vdW-DF3-opt2 predicts that holmium manganite (P6_3cm, #185) has a volume of 12.1 Å³ per atom. Measurements on it find a volume of 12.43 Å³/atom (diffraction).
r2SCAN gives disilicon dinitride oxide (Cmc2_1, #36) a bulk modulus of 135 GPa.
HISS gives cubic cesium trichlorostannate (geometry from r2SCAN plus rVV10 nonlocal correlation) a calculated band gap of 1.34 eV. Measurements on it find a band gap of 2.83 eV (cubic perovskite, powder, 300 K, UV-visible diffuse reflectance).
optB86b-vdW gives CoGa2O4 (Imma) (remark: in its own antiferromagnetic order) a net magnetic moment of 0.00 μB per atom.
HSEsol gives 1:2 ordered perovskite barium magnesium tantalum oxide a calculated band gap of 4.89 eV.
r2SCAN0 predicts that scheelite-type PbWO4 (I41/a) (remark: of the electrons alone, at long wavelengths) has a refractive index of 2.05 and a birefringence of 0.0516. In experiments on it, the refractive index is 2.2 (single crystal, at 510 nm) and the size of the birefringence is 0.08 (stolzite, at 589 nm).
r2SCAN+rVV10 gives NaGe3P3 (Pmc2_1, #26) a cohesive energy of 3.64 eV per atom.
SCAN gives α-dibismuth trimolybdenum dodecaoxide a lattice constant a of 7.689 Å, a lattice constant b of 11.427 Å, a lattice constant c of 11.877 Å and a cell angle β of 114.51 degrees.